First-principles data

the (11-20) lonsdaleite Si surface (d_slab = 9.6 Å, hydrogen termination) was studied in PBEsol, where its ionization energy equals 4.73 eV. the (110) LaSO surface (Cmce) (8.0 Å thick) was studied in LDA, where its ionization energy equals 3.70 eV. Within HSE06@PBE, the (100) surface of HfO2 (P42/nmc) (7.1 Å film) is found to have an ionization energy of 6.98 eV. the (100) ordered Hf0.5Zr0.5O2 surface (P21) (10.2 Å thick) was studied in WC, where its ionization energy equals 7.11 eV. the (110) AuRb surface (Pm-3m) (17.8 Å thick) was studied in PBE, where its ionization energy equals 3.50 eV. Within r²SCAN, the (110) 3C-SiC surface (F-43m) (d_slab = 9.3 Å, hydrogen termination) is found to have an ionization energy of 5.30 eV. The (010) surface of Sn2Ge3SeTe4 (Cm) (8.5 Å film) was studied in PBE (remark: doubtful: the k-mesh, or the interpolation on it, may be too coarse), where its ionization energy equals 4.48 eV. Within PBEsol, the (010) surface of GeSnO4 (Cmmm) (6.6 Å film) is found to have an ionization energy of 7.72 eV. A sheet of Ga2TeSe was studied in PBE+D3 (remark: doubtful), where its ionization energy equals 5.16 eV. Within HSE06@PBE, a 2D sheet of InSe (R3m) (3 layers thick) is found to have an ionization energy of 5.81 eV. Within PBE+D3(BJ), the (010) orthorhombic Sr2Si surface (Pnma) (10.3 Å thick) is found to have an ionization energy of 1.88 eV. Measurements on the (10-10) surface of ZnO (P63mc) find an ionisation energy of 7.82 eV ((10-10) face). the (10-10) wurtzite ZnO surface (5.7 Å thick) was studied in PBE+D3(BJ), where its ionization energy equals 5.84 eV.